Simulation summary

Task: estimate the DFT-r2SCAN result for tellurium [P3₁21, No. 152].
Answer: G_VRH 11.30 GPa, Hill-averaged Young's modulus 27.54 GPa, single-crystal elastic constant C11 20.67 GPa, single-crystal elastic constant C12 5.39 GPa and single-crystal elastic constant C13 16.70 GPa
As measured, it has a shear modulus of 16.7 GPa (polycrystal, 298 K), a Young's modulus of 41.2 GPa (291 K), a C11 of 32.57 GPa (trigonal, single crystal, 298 K), a C12 of 9 GPa (single crystal, 293 K, ultrasonic) and a C13 of 24.5 GPa (single crystal).

Task: estimate the DFT-PBEsol result for Ba2MgBi2 [Cmc21].
Answer: harmonic mean of the directional hole effective masses 0.188 m₀, G_VRH 15.70 GPa, Hill-averaged Young's modulus 39.82 GPa, ν_VRH 0.268, speed of sound (longitudinal, polycrystalline) 2.848 km/s and polycrystalline shear wave velocity 1.603 km/s

Task: estimate the PET-OMat-S (machine-learned potential) result for Ba₂CoGa [R3m, No. 160] ([11-20] axis strained by +1%, remaining dimensions unchanged).
Answer: lowest zone-center optical phonon frequency (negative if imaginary) 42.26 cm^-1

Task: estimate the r2SCAN+rVV10 result for MoO3-II [P21/m] (remark: without LO-TO splitting).
Answer: highest phonon wavenumber at q = 0 (without LO–TO splitting) 1048 cm^-1
Experimentally, MoO3 (orthorhombic alpha, Pnma) has a highest zone-centre phonon of 994 cm⁻¹ (powder, micro-Raman).

Q: What does DFT-r2SCAN give for SrRhGa [P4/nmm] (+1.5% biaxial strain in the (001) plane, other dimensions held)?
A: The lowest zone-center optical phonon frequency (negative if imaginary) is 90.75 cm^-1.

Q: What does DFT-r2SCAN give for InLaPt₄ [F-43m, No. 216]?
A: The crystal density is 15.06 g/cm³, the mean NN distance is 2.867 Å, the unit-cell edge length a is 7.698 Å and the average distance from the In site to its 16 nearest neighbors is 3.225 Å.

Task: estimate the PET-MAD-S 1.6 (machine-learned potential) result for NaCdBi [F-43m].
Answer: speed of sound (longitudinal, polycrystalline) 2.944 km/s, polycrystalline shear wave velocity 1.627 km/s and Debye temperature derived from elastic moduli 174.2 K

Q: What does DFT-r2SCAN give for Mo2Ru4AgAl [R-3m] (on the lattice of Mo2Ru4CuAl)?
A: The mean NN distance is 2.552 Å and the average distance from the Ag site to its 14 nearest neighbors is 2.816 Å.